Formula & Space group & System & expt. & Method & Remark & Result \\
\hline
cubic perovskite YAlO3 & Pm-3m & - & - & AM05 & - & hole effective mass m$_{h}$* harmonically averaged over directions 0.720 m₀ \\
Ba$_{2}$TiSnO$_{6}$ & P4/mmm & -2.4% biaxial strain parallel to (100), zero out-of-plane strain & - & r²SCAN & doubtful & hole effective mass m$_{h}$* harmonically averaged over directions 1.231 m₀ \\
KAg$_{2}$PS$_{4}$ & I-42m & under 6 GPa & - & PBEsol+D3 & - & hole effective mass m$_{h}$* harmonically averaged over directions 0.349 m₀ \\
delafossite CuInO2 & R-3m & +1% biaxial strain in the (10-10) plane & - & GGA-PBEsol & doubtful: the gap is so narrow that the bands may be inverted & hole effective mass m$_{h}$* harmonically averaged over directions 2.335 m₀ \\
In$_{3}$GaAl$_{4}$O$_{12}$ & R3 & under 20 GPa & - & GGA-PBE & doubtful & hole effective mass m$_{h}$* harmonically averaged over directions 3.056 m₀ \\
magnesium sulphide & P6$_{3}$mc & (0001) plane strained biaxially by +2% & - & GGA-PBEsol & - & hole effective mass m$_{h}$* harmonically averaged over directions 0.643 m₀; total energy per atom referenced to zero strain 5.418 meV/atom; average of the two in-plane principal stresses (tension taken as positive) 1.899 GPa \\
GaAl$_{2}$PAs$_{2}$ & P3m1 & ε_[0001] = -0.75%, uniaxial & - & GGA-PBE & - & hole effective mass m$_{h}$* harmonically averaged over directions 0.186 m₀; total energy per atom referenced to zero strain 0.545 meV/atom; axial stress under uniaxial loading (tensile positive) -0.986 GPa \\
Ge2COS & Cc & +0.75% biaxial strain in the (001) plane & - & GGA-PBEsol & - & hole effective mass m$_{h}$* harmonically averaged over directions 1.605 m₀ \\
GaSc$_{3}$N$_{4}$ & P-43m & - & - & r²SCAN & - & hole effective mass m$_{h}$* harmonically averaged over directions 2.430 m₀ \\
HfSi$_{7}$C$_{8}$ & Pm & - & - & r²SCAN & doubtful & hole effective mass m$_{h}$* harmonically averaged over directions 1.046 m₀ \\
rutile magnesium difluoride & P4$_{2}$/mnm & ε_[110] = +1.6%, uniaxial & - & GGA-PBE & - & hole effective mass m$_{h}$* harmonically averaged over directions 3.115 m₀; total energy per atom referenced to zero strain 1.235 meV/atom; axial stress under uniaxial loading (tensile positive) 2.681 GPa \\
cubic CsPbBr3 & Pm-3m & - & CsPbBr3 (Pnma): hole mass 0.26 m_e (angle-resolved photoelectron spectroscopy) & GGA-PBEsol & - & hole effective mass m$_{h}$* harmonically averaged over directions 0.138 m₀ \\